Calculated properties

At the hybrid DFT (HSE06) level, a neutral Ag vacancy (V_Ag) in cesium silver selenide (CsAgSe₄) [P2₁2₁2₁] (24-site supercell) shows a computed widest gap near the Fermi level of 1.814 eV and a computed gap between filled and empty levels of 0.000 eV. As measured, undoped CsAgSe4 (P212121) has a band gap of 1.63 eV (optical diffuse reflectance).
At the DD-r²SCANH level, Al substituting for Co in CuCoSnS4 [Imma] (1 in 4) shows a computed widest gap near the Fermi level of 1.120 eV and a computed gap between filled and empty levels of 1.120 eV.
At the HSE06+D3(BJ) level, a neutral Se vacancy (V_Se) (site 2 of 4) in Ga₇InSe₄S₄ [Pm] (32-site supercell) shows a computed widest gap near the Fermi level of 0.886 eV and a computed gap between filled and empty levels of 0.886 eV.
According to hybrid DFT (HSE06), a neutral vanadium vacancy (Vac_V) in strontium aluminum vanadium oxide (SrAlVO₅) [C2/c] (32-site supercell) has a computed widest gap near the Fermi level of 1.566 eV, a computed gap between filled and empty levels of 1.366 eV, a net spin moment of the cell of 1 μB and a largest spin moment on one atom of 0.442 μB.
At the r²SCAN+rVV10 level, MgPb2SSe2 [P3m1] shows a computed widest gap near the Fermi level of 0.629 eV and a computed gap between filled and empty levels of 0.629 eV.
According to hybrid DFT (HSE06), MgAl2O4 spinel [Fd-3m] has a computed widest gap near the Fermi level of 7.207 eV and a computed gap between filled and empty levels of 7.207 eV.
At the SOGGA level, substitutional La on the Ca site (La_Ca) in barium calcium zinc selenide (BaCaZnSe₃) [Cmcm] (on 1 of 6 sublattice sites) shows a computed widest gap near the Fermi level of 1.713 eV and a computed gap between filled and empty levels of 0.000 eV.
At the DD-RSH-CAM level, rhombohedral AlBiO₃ [R3c] shows a computed widest gap near the Fermi level of 4.761 eV and a computed gap between filled and empty levels of 4.761 eV.
At the r²SCAN+D4 level, ordered In₀.₂₅Ga₀.₇₅As [Pmm2] shows a computed widest gap near the Fermi level of 0.657 eV and a computed gap between filled and empty levels of 0.657 eV. In the lab, In0.25Ga0.75As (alloy, F-43m) shows a band gap of 1.18 eV (film, strained on GaAs, optical measurement).
According to hybrid DFT (HSE06), substitutional S on the Cl site (S_Cl) in PbN₃Cl [P2₁/m] (on 1 of 6 sublattice sites) has a computed widest gap near the Fermi level of 3.143 eV, a computed gap between filled and empty levels of 0.059 eV and a largest spin moment on one atom of 0.464 μB.
At the r²SCAN0 level, mercury pyroantimonate pyrochlore shows a computed widest gap near the Fermi level of 2.526 eV and a computed gap between filled and empty levels of 2.526 eV.
At the DSH level, a neutral Mo vacancy (V_Mo) in MgMoO₄ (magnesium molybdate) [Cmcm] (36-site supercell) shows a computed widest gap near the Fermi level of 6.477 eV, a computed gap between filled and empty levels of 6.477 eV, a net spin moment of the cell of 2 μB and a largest spin moment on one atom of 0.872 μB. Experimentally, undoped MgMoO4 (C2/m) has a band gap of 4.97 eV (single crystal, optical absorption edge).
At the r²SCAN+D3(BJ) level, Ag4Br3I [I-42m] shows a computed widest gap near the Fermi level of 1.558 eV and a computed gap between filled and empty levels of 1.558 eV. Experiment gives AgBr0.75I0.25 (alloy, Fm-3m) a band gap of 2.45 eV (4.2 K, analysis of the indirect optical absorption edge).
According to r²SCAN+SOC, substitutional In on the Zn site (In_Zn) in barium lanthanum zinc sulfide (BaLa₂ZnS₅) [I4/mcm] (on 1 of 4 sublattice sites) has a computed widest gap near the Fermi level of 1.720 eV and a computed gap between filled and empty levels of 0.000 eV.
At the hybrid DFT (HSE06) level, substitutional Sb on the Cd site (Sb_Cd) in ordered Cd₀.₅Zn₀.₅O [Cmmm] (on 1 of 8 sublattice sites) shows a computed widest gap near the Fermi level of 1.983 eV and a computed gap between filled and empty levels of 0.000 eV.
At the DD-r²SCANH level, substitutional Sc on the Mg site (Sc_Mg) (4-fold site) in Mg₂SiO₄ (magnesium orthosilicate) [Cmc2₁] (on 1 of 12 sublattice sites) shows a computed widest gap near the Fermi level of 5.807 eV, a net spin moment of the cell of 1 μB and a largest spin moment on one atom of 0.805 μB. As measured, undoped Mg2SiO4 (forsterite, Pnma) has a band gap of 8.7 eV (300 K, normal-incidence specular reflectance).
According to HISS, a neutral Se vacancy (V_Se) (site 1 of 3) in ordered ZnS₀.₅Se₀.₅ [Cm] (36-site supercell) has a computed widest gap near the Fermi level of 2.517 eV and a computed gap between filled and empty levels of 2.517 eV.
At the r²SCAN+rVV10 level, indium manganese zirconium sulfide (In₂MnZr₂S₆) [C2/m] (remark: not the ground state) shows a computed widest gap near the Fermi level of 0.540 eV and a computed gap between filled and empty levels of 0.540 eV.
According to hybrid DFT (HSE06), Al₃Ga₂N₂P₃ [P1] has a computed widest gap near the Fermi level of 0.759 eV and a computed gap between filled and empty levels of 0.759 eV.
According to HSE06+D3(BJ), Ag₄BC₂₃F₂₀ [Imm2] has a computed widest gap near the Fermi level of 2.352 eV, a computed gap between filled and empty levels of 1.254 eV and a largest spin moment on one atom of 0.140 μB.
According to DD-PBE0, substitutional Cu on the Ca site (Cu_Ca) in ordered Sr₀.₈Ca₀.₂O [I4/m] (on 1 of 4 sublattice sites) (remark: doubtful) has a computed widest gap near the Fermi level of 4.436 eV.
At the AM05 level, substitutional Ge on the In site (Ge_In) (site 2 of 3) in indium gallium aluminum arsenide (In₃GaAl₂As₆) [Cm] (on 1 of 9 sublattice sites) shows a computed widest gap near the Fermi level of 0.239 eV and a computed gap between filled and empty levels of 0.000 eV.
According to mBEEF, a neutral Cu interstitial defect (Cuᵢ) in Pb₂Mg₂S₃Se [Pm] (32-site supercell) has a computed widest gap near the Fermi level of 1.162 eV and a computed gap between filled and empty levels of 0.000 eV.
According to DFT (PBEsol), a neutral Cd vacancy (V_Cd) (next to 4 Se) in Cd₄Mg₂S₃Se₃ [P3m1] (48-site supercell) has a computed widest gap near the Fermi level of 1.063 eV and a computed gap between filled and empty levels of 0.000 eV.